Computed values

GGA-PBEsol predicts that zirconium-site hafnium (Hf_Zr) in monoclinic InTi2ZrB in No. 10 (site fraction 1/6) has an energy of substitution of 0.0 eV.
WC predicts that orthorhombic MoZrGe in No. 62 has a calculated Eg of 0.0 eV.
HSE06+D3(BJ) predicts that an atomically thin sheet of orthorhombic ReWSSe3 in No. 31 (1L) (remark: doubtful: it includes the strain energy of another functional's geometry) has an enthalpy of formation of -0.3 eV atom⁻¹.
GGA-PBEsol predicts that a (11-20) slab of rhombohedral GaZnRu2Sc4 in No. 166 (11.4 Å slab) has a work function φ of 3.8 eV.
r²SCAN predicts that a (010) slab of orthorhombic In2Rh3Mg in No. 65 (6.7 Å slab) has a surface energy of 1.6 J/m².
r2SCAN+SOC gives triclinic Al2In2AsSb3 in No. 1 (remark: doubtful: it includes the strain energy of another functional's geometry) an enthalpy of formation of -0.3 eV atom⁻¹.
r2SCAN+D4+SOC predicts that a (010) slab of monoclinic La6NSe3S2 in No. 12 (18.4 Å slab) (remark: doubtful: it includes the strain energy of another functional's geometry) has a surface energy of 1.0 J/m².
GGA-PBEsol predicts that monoclinic Cu6Ag6Ru3Co in No. 6 has a volume of 14 A^3/atom.
r²SCAN predicts that a (11-20) slab of SnPbTe2 (thickness ≈ 9 Å, indexed as {110} in the underlying cubic cell) has an ionization potential of 4.6 eV.
PBEsol+DMFT predicts that manganese-site cobalt (Co_Mn) in cubic AlRuMnTi in No. 216 (site fraction 1/8) has a largest long-lived d-shell local moment in the paramagnetic state of 2.582 Bohr magnetons and a largest instantaneous d-shell magnetic moment of 2.974 Bohr magnetons.
r2SCAN+D3(BJ)-ATM predicts that a (101) slab of scheelite VLuO4 (4.5 Å slab) has a calculated direct gap Eg,dir of 4.069 eV. In the lab, bulk VLuO4 (I41/amd) shows a band gap of 3.79 eV (normal-incidence reflectance maximum).
PET-OMAD-S (machine-learned potential) predicts that a neutral gold monovacancy (V_Au) (next to 6 Au and 8 Zn) in tetragonal Zn3Au4Ni in No. 123 (32-site supercell, all Δμ = 0 relative to the elemental phases) has a formation energy E_f of 0.7 eV.
BLYP predicts that the (100) surface of MoCo2Pt in I-4m2 (7.3 Å film) has a work function φ of 4.1 eV.
r²SCAN predicts that orthorhombic Ga3YAs2N2 in No. 25 has a density of electronic states g(E) within roughly 0.4 eV on either side of the Fermi level of 0.106 states/eV per atom and an E_mix (ref. YGa3N4 and YGa3As4, both Pmm2) of 116.6 meV atom⁻¹.
GGA-PBEsol gives a neutral titanium monovacancy (V_Ti) in rhombohedral TiMnF6 in No. 148 (32-site supercell, all Δμ = 0 relative to the elemental phases) a formation energy E_f of 9.9 eV.
HSE06+D3(BJ) predicts that sulfur-site iodine (I_S) (site 3 of 6) in trigonal SnTaHfS6 in No. 156 (site fraction 1/24) has an energy of substitution of 1.1 eV.
MACE-MPA-0 (machine-learned potential) predicts that neutral germanium on the silicon site (Ge_Si) (next to 4 Ge) in monoclinic Ge3Si2 in No. 15 (Ge-rich limit, 50-atom supercell) has a formation energy E_f of 0.0 eV.
HSE predicts that a neutral hydrogen monovacancy (V_H) in cubic CoBaKH6 in No. 216 (calculated in a cell of 36 atoms) has a calculated widest gap in the density of states around EF of 2.550 eV, a calculated energy gap between occupied and unoccupied states of 2.550 eV, a net spin magnetisation per cell of 1 Bohr magnetons and a maximum spin magnetic moment on a single atom of 0.814 Bohr magnetons.
LDA gives a (010) slab of orthorhombic CdK2O2 in No. 60 (12.3 Å slab) an ionization potential of 3.6 eV.
PET-MAD-S 1.6 (machine-learned potential) predicts that Ga7AlP2Sb6 in R3m has a bulk modulus K of 55 GPa.
HISS gives the (10-10) surface of MgZn5Se4Te2 in P31m (12.4 Å film) a calculated direct gap Eg,dir of 3.213 eV.
GGA-PBEsol gives a neutral zinc monovacancy (V_Zn) (site 3 of 4) in monoclinic Zn8Mg3Ca in No. 8 (36-site supercell, all Δμ = 0 relative to the elemental phases) a formation energy E_f of 0.7 eV.
HSE predicts that BaSr2CaTe4 in P2/m has a lattice parameter a of 8.223 Å, a cell parameter along the b axis of 4.748 Å and a c-axis length of 8.227 Å.
HSE predicts that a (110) slab of tetragonal NiMgN in No. 123 (8.8 Å slab) has a calculated Eg of 0.0 eV.
GGA-PBEsol gives sulfur-site chlorine (Cl_S) (site 6 of 7) in monoclinic CdAg4Ge2S7 in No. 9 (site fraction 1/14) (remark: doubtful: the moment doesn't fit the electron count, so bands are partly filled on this k-mesh) a net spin magnetisation per cell of 0.889 Bohr magnetons and a maximum spin magnetic moment on a single atom of 0.163 Bohr magnetons.
HSE predicts that a neutral Fe vacancy in Ba3SrFe2O9 in P-3m1 (45-atom cell, from the pure elements) (remark: not the ground state; doubtful: it includes the strain energy of another functional's geometry) has a formation energy E_f of 9.4 eV.
PET-MAD-S 1.6 (machine-learned potential) predicts that the (100) surface of CsKPdH4 in I-4m2 (15.2 Å film) has a surface energy of 0.2 J/m².
PBEsol+DMFT gives hexagonal Ni6CoGe in No. 187 (middle dopant pair) a largest long-lived d-shell local moment in the paramagnetic state of 1.225 Bohr magnetons and a largest instantaneous d-shell magnetic moment of 1.736 Bohr magnetons.
rVV10 gives monoclinic V2NbS6 in No. 8 an E_mix (ref. NbS2 and VS2, both R3m) of 6.701 meV atom⁻¹ and a ν_VRH of 0.277.
GGA-PBEsol predicts that phosphorus-site antimony (Sb_P) in tetragonal Cu3PSe4 in No. 121 (site fraction 1/5) has an energy of substitution of 0.0 eV.
EAM (force field) predicts that monoclinic Ni10TiTa in No. 12 has a G_VRH of 77.90 GPa, a modulus of elasticity (Hill average) of 204.1 GPa, a highest phonon frequency at q = 0 for the cell used in the calculation of 354.9 cm⁻¹, an E_mix (ref. TaNi5 and TiNi5, both Cmmm) of 4.297 meV atom⁻¹, a ν_VRH of 0.310 and a polycrystalline longitudinal elastic wave velocity vl of 5.404 km/s.
HSE12s gives a (001) slab of monoclinic CdNaRbO2 in No. 15 (4.8 Å slab) a calculated Eg of 2.3 eV.